compound & space group & case & method & remark & volume [Å³/atom] & observed \\
\hline
rhombohedral Ga$_{2}$Ge$_{3}$Te$_{6}$ & R3m & (0001)-plane biaxial strain: -1% & vdW-DF-cx & - & 27.3 & - \\
Ga3AlN4 & Pm & - & PBEsol & - & 11.1 & - \\
ZrSSe & P-3m1 & - & r2SCAN+rVV10 & - & 24.3 & - \\
monoclinic MoO$_{8}$TaV & Cm & (100)-plane biaxial strain: -4.5% & PBEsol & - & 12.5 & - \\
orthorhombic C$_{2}$TaZr & Pmm2 & - & SevenNet-l3i5 (machine-learned potential) & - & 12.1 & - \\
trigonal Au$_{3}$In$_{4}$Sn$_{2}$ & P-3m1 & uniaxially strained by +1.5% along [0001] & r²SCAN & - & 24.3 & - \\
cubic Ce$_{3}$Tl & Pm-3m & - & SevenNet-0 (machine-learned potential) & - & 28.2 & - \\
half-Heusler NiSbTb & F-43m & - & PBEsol & - & 20.6 & volume = 21.11 Å³/atom (diffraction) \\
trigonal AlGa$_{5}$N$_{6}$ & P3m1 & - & PET-MAD-S 1.6 (machine-learned potential) & - & 11.2 & - \\
CuAu-ordered AsGa$_{2}$P & - & - & PBEsol & - & 21.3 & - \\
orthorhombic Ba$_{2}$O$_{9}$SrTi$_{3}$ & Cmmm & at 5 GPa & vdW-DF-cx & - & 12.1 & - \\
VSnS4 & P2/m & - & PBE+D3(BJ) & not the ground state & 19.5 & - \\
hexagonal HfN$_{2}$W & P-6m2 & uniaxially strained by -1.6% along [0001] & PET-MAD-S 1.6 (machine-learned potential) & - & 10.5 & - \\
monoclinic Hg$_{4}$SSe$_{3}$ & Cm & - & Stillinger-Weber (force field) & - & 27.3 & - \\
Al3PAs2 & P3m1 & -1.2% biaxial strain in the (0001) plane & GFN1-xTB (tight binding) & - & 21.2 & - \\
tetragonal Mg$_{2}$N$_{4}$SiSn & I-4 & (001)-plane biaxial strain: +1.5% & PBEsol & - & 12.3 & - \\